compound, symmetry, system, method, remark, result, expt.
YB6, Pm-3m, -, PBE0, -, Debye temperature 704 K, "Debye temperature = 706 K (CaB6-type cubic, single crystal, calorimetric, low-temperature specific heat)"
NaMgF₃ (sodium magnesium fluoride), No. 62, -, optB86b-vdW, -, lattice constant a 5.528 Å; lattice constant b 7.692 Å; lattice constant c 5.367 Å, "a = 5.482, b = 7.644, c = 5.338 Å (150 K, diffraction, on the paper's own axes)"
CdI2-type cobalt bromide, -, -, DFT-PBEsol, -, volume 24 Å³ per atom, -
MnV2O4, Fd-3m, -, rev-vdW-DF2, -, lattice constant a 8.410 Å, "a = 8.522 Å (cubic spinel, 298 K)"
Cs₂HfF₆ (cesium hexafluorohafnate), No. 164, -, optB86b-vdW, -, volume 19 Å³ per atom, volume = 19.65 Å³/atom (diffraction)
L12 ZrRh₃, No. 221, -, DFT-r2SCAN, -, formation energy -0.7 eV per atom, -
pyrochlore Sn₂Ta₂O₇, -, -, r2SCAN0, -, volume 13 Å³ per atom, volume = 13.08 Å³/atom (diffraction)
rutile-type manganese difluoride, -, -, HSE06+D3, D3 may have made this false, Debye temperature 394 K, "Debye temperature = 367 K (rutile type, derived from elastic constants)"
KSbSe₂, No. 2, -, DFT-r2SCAN, -, calculated least direct gap 1.73 eV, -
MoI₂ (molybdenum diiodide), No. 64, -, HSE06+D3, -, volume 32 Å³ per atom, volume = 34.64 Å³/atom (diffraction)
α-chromium(III) oxide, -, -, BLYP, "of the electrons alone, at long wavelengths", refractive index 3.07; birefringence 0.102, "refractive index = 2.5 (eskolaite, approximate value)"
C15 PrPt₂, -, -, r2SCAN-L, -, volume 20 Å³ per atom, volume = 19.09 Å³/atom (diffraction)
beta-gallium(II) sulfide, No. 194, -, "r2SCAN+rVV10, Reuss's bound, as under hydrostatic pressure", -, bulk modulus 29 GPa, bulk modulus = 37 GPa
Tl₃CuNb₂Se₁₂, No. 14, -, revTPSS, -, lattice constant a 9.721 Å; lattice constant b 13.445 Å; lattice constant c 16.857 Å; cell angle β 118.79 degrees, -
monoclinic WO2, P21/c, -, PBE+U, -, volume 12 Å³ per atom, volume = 11.09 Å³/atom (diffraction)
Pb₂O₃ (lead sesquioxide), No. 14, on the r2SCAN structure, HSE06 with spin-orbit coupling, -, calculated band gap 2.0 eV, -